DFT results

* AuCuFe$_2$As$_2$ in #115: MACE-MPA-0 (machine-learned potential) volume per atom 15.1 A^3/atom
* delta-tantalum nitride in #225: DFT-r2SCAN (remark: doubtful) electronic density of states near the Fermi level (within about 0.2 eV) 0.365 states/eV per atom
* SnSi$_3$C$_2$Ge$_2$ in #6: GFN1-xTB (tight binding) electronic density of states near the Fermi level (within about 0.2 eV) 0.036 states/eV per atom
* Ge$_2$SSe in #14: optB88-vdW formation energy -0.37 eV/atom
* lithium gallate (LiGaO$_2$) in #194: DFT-PBE lowest ω$_{opt}$(Γ) (< 0 if imaginary) -191.7 cm^-1, mean high-frequency relative permittivity 3.591, direction-averaged n(0) 1.895, birefringence (n$_e$ − n$_o$) -0.249; vs experiment: LiGaO2 (Pna21): electronic permittivity 2.99 (along a, spectroscopic ellipsometry), refractive index 1.7399 (at 1064 nm, middle principal value)
* BiSbSeTe2, sheet, +1.5% uniaxial strain in its plane, at right angles to a shortest lattice vector: DFT-r2SCAN E$_{vac}$ − E$_{CBM}$ 4.55 eV
* HfSnS$_2$Se$_2$ in #10, under biaxial strain of +1.5% in the (100) plane: PET-OMat-S+D3(BJ) (machine-learned potential) strain energy 4.268 meV/atom, mean in-plane stress (negative in compression) 1.817 GPa
* TaW3Si8 in Immm: SCAN (remark: doubtful: the average over energy may be far from the value at the Fermi level itself, and can even change the other way) electronic density of states near the Fermi level (within about 0.4 eV) 0.221 states/eV per atom
* InTaSe$_4$ in #187: r2SCAN+D3(BJ) formation energy -0.52 eV/atom
* cubic sodium bismuthide: PBEsol+SOC lowest ω$_{opt}$(Γ) (< 0 if imaginary) 75.22 cm^-1
* PtPd$_2$GaAl$_2$ in #65: DFT-r2SCAN electronic DOS g(E$_F$) 0.294 states/eV per atom
* CaF2-type nickel disilicide, under biaxial strain of +1.5% in the (001) plane: PET-MAD-S 1.6 (machine-learned potential) (remark: without LO-TO splitting) ω$_{max}$(Γ) 345 cm^-1